Computed values

ordered Cs0.5Rb1.5TlAgTe2 (Pm) by DFT-PBEsol => compression modulus 19 GPa
BaCuSi (P6_3/mmc) by BLYP => formation enthalpy -0.36 eV atom⁻¹
ZrTe2 (P6_3mc), in the unit cell of TiTe2 by DFT (LDA) => electronic density of states near the Fermi level (within about 0.2 eV) 0.448 states/eV per atom
Si3C2 (Cm), +1.6% (001) biaxial strain, out-of-plane dimension fixed by DFT-PBEsol => lowest zone-center optical phonon frequency (negative if imaginary) 154.1 cm-1
Y2RhGe (Amm2) by PET-OMAD-S (machine-learned potential) => formation enthalpy -0.90 eV atom⁻¹
NiPt5Fe2 (I4/mmm), -2.4% biaxial strain in the (001) plane by EAM (force field) (remark: without LO-TO splitting) => highest phonon wavenumber at q = 0 (without LO–TO splitting) 222 cm-1
wurtzite-kesterite Cu2ZnSiS4 by N12 => formation enthalpy -0.54 eV atom⁻¹
Na2IrNi (R3m) by optB88-vdW => net magnetization 0.23 μB per atom
NbPdS2 (R-3m) by PET-OMat-S (machine-learned potential) => volume 18.1 A^3/atom
LaIn2BiTe2S2 (P2/m) by DFT (r2SCAN) => volume 32.6 A^3/atom
ordered Mg0.5Hg0.5O (R-3m), uniaxial strain ε = +2% along [1-100] by DFT (r2SCAN) => volume 13.5 A^3/atom
ordered SrGa0.5Al0.5 (R3m) by HSE06+D3(BJ) (remark: doubtful: differences from other cells or methods may come from unequal k-meshes, smearings or other settings) => lowest zone-center optical phonon frequency (negative if imaginary) 78.20 cm-1
FrYTe2 (P6_3/mmc) by mBEEF => formation enthalpy -1.58 eV atom⁻¹
anti-NiAs-type NbN, at 10 gigapascals by DFT-PBEsol => Debye temperature derived from elastic moduli 778.8 K; vs experiment: NbN (hexagonal epsilon-NbN, P63/mmc) at ambient pressure: Debye temperature 738 K (ceramic, 300 K, from elastic constants, ultrasonic interferometry)
CsLiTeBr4Cl2 (C2) by DFT (LDA) => volume 33.4 A^3/atom
LuH2O2Cl (P2_1/m) by hybrid DFT (HSE06) => lattice constant a 6.241 Å, lattice parameter b 3.515 Å, c 6.617 Å, mass density 5.767 g cm⁻³, nearest-neighbor distance averaged over all atoms 1.449 Å, angle between the a and c axes of the conventional cell 104.2 degrees; vs experiment: a = 6.184, b = 3.513, c = 6.551 Å (single crystal, 140 K, single-crystal X-ray diffraction, on the paper's own axes)
Mg2STe (R3m), +1.5% biaxial strain in the (0001) plane by HSE12 => calculated electronic band gap 2.66 eV
half-Heusler HfCoBi by DFT (LDA) => volume 18.5 A^3/atom
Ti2VAu (Ama2) by BEEF-vdW => volume 16.0 A^3/atom
LiMg3La2Pd4 (C222) by r2SCAN+SOC => formation enthalpy -0.64 eV atom⁻¹
Ag2S3Mo3O16 (C2) by DFT (r2SCAN) => mean first-shell distance at the S site 1.633 Å
cubic BaPbO3 (Pm-3m) by DFT-PBEsol => volume 15.7 A^3/atom; vs experiment: BaPbO3 (C2/m): volume 15.47 Å³/atom (diffraction)
ordered Mg0.2Cd0.8Te0.2S0.8 (Imm2) by DFT (r2SCAN) (remark: doubtful) => mean electronic dielectric constant ε_∞ 5.469, static refractive index n(0) averaged over directions 2.339
La3Rh2In3 (P-62m) by DFT-PBEsol => formation enthalpy -0.62 eV atom⁻¹